Calculated properties

## AlB2-type CaGa2
r²SCAN, from the Fermi surface results
mean intraband plasma frequency: 4.48 eV

## orthorhombic manganese plutonium nitride MnPu2N3 (No. 71)
DFT (r2SCAN) results
highest magnetic moment on any atom: 3.99 Bohr magnetons
saturation magnetisation μ_0M_s: 0.88 T
Fermi-level spin polarization magnitude: 94 %
ferromagnetic stabilization energy relative to the lowest competing magnetic order: -107 meV per magnetic atom

## hexagonal Ba-Ir-Al compound BaIr2Al9 (No. 191)
phonons alone in PBEsol, at 300 K results
electron mean free path at room temperature: 17.1 nm

## monoclinic LaTaO4
DFT (r2SCAN) results
mass density: 7.78 g/cm^3
energy above the lowest-energy combination of other phases: -54 meV/atom
cohesive energy of the solid: 7.40 eV atom⁻¹

## cubic cesium hafnium fluoride Cs2HfF6 (No. 225)
PBE0 results
average volume per atom: 23.1 Å3/atom
lab value: Cs2HfF6 (P-3m1): volume = 19.65 Å³/atom (diffraction)

## hexagonal yttrium beryllium silicide YBeSi (No. 194)
DFT-PBEsol results
logarithmically averaged phonon energy ħω_log: 30.0 meV
λ⟨ω²⟩: 385 meV²

## tetragonal yttrium palladium silicide YPd2Si2 (No. 139)
isotropic Eliashberg theory in r²SCAN results
superconducting Tc within the isotropic approximation to Eliashberg theory: 0.2 K
lab value: superconducting temperature = 0.46 K

## orthorhombic ordered MnSe0.5S0.5 (No. 59)
DFT (r2SCAN) results
mass density: 5.00 g/cm^3
energy above the lowest-energy combination of other phases: 30 meV/atom
cohesive energy of the solid: 3.99 eV atom⁻¹